First-principles data

| Crystal | Space group | System | Theory | Remark | Highest Γ-point phonon frequency [cm-1] | expt. |
|---|---|---|---|---|---|---|
| luzonite-type In0.25Ga0.75N | - | - | DFT-PBE | without LO-TO splitting | 631 | - |
| Sb2Se2Te | R-3m, rhombohedral | - | PBE+D3 | without LO-TO splitting | 188 | - |
| La2ScAlO6 | P4/mmm, tetragonal | - | MACE-MPA-0 (machine-learned potential) | without LO-TO splitting | 710 | - |
| 1T-HfSe2 | P-3m1 | +2.25% shear strain between [11-20] and [0001] | PBE+D3(BJ) | without LO-TO splitting | 219 | - |
| GeBi3SbSe7 | P3m1, trigonal | - | rVV10 | without LO-TO splitting | 184 | - |
| zinc-blende GaSb | F-43m | - | DFT-r2SCAN | without LO-TO splitting | 224 | highest zone-centre phonon = 226 cm⁻¹ (by Raman scattering, on a bulk sample) |
| CaTiO2Se | Pmm2 | - | DFT (LDA) | without LO-TO splitting | 638 | - |
| Pb5HgS6 | P-6m2, hexagonal | - | PET-OMat-S (machine-learned potential) | without LO-TO splitting | 242 | - |
| tetragonal platinum monosulfide | - | +1.5% (100) biaxial strain | GFN1-xTB (tight binding) | without LO-TO splitting | 363 | - |
| TaGe | F-43m, cubic | - | DFT-PBEsol | without LO-TO splitting | 243 | - |
| ordered Cd0.5Zn0.5O | R3m, rhombohedral | - | PET-OMat-S (machine-learned potential) | without LO-TO splitting | 515 | - |
| ordered Ge0.25Si0.75O2 | Immm, orthorhombic | external pressure of 6 GPa | MACE-MPA-0 (machine-learned potential) | without LO-TO splitting | 923 | - |
| RbNaF2 | R-3m | - | DFT-PBE | without LO-TO splitting | 267 | - |
| cubic antiperovskite Ca3NSb | - | - | DFT (LDA) | without LO-TO splitting | 342 | - |
| HfGe2VO8 | C222, orthorhombic | - | MACE-MPA-0 (machine-learned potential) | without LO-TO splitting | 763 | - |
| delta-titanium mononitride | - | +1.5% (001) biaxial strain | MEAM (force field) | without LO-TO splitting | 577 | - |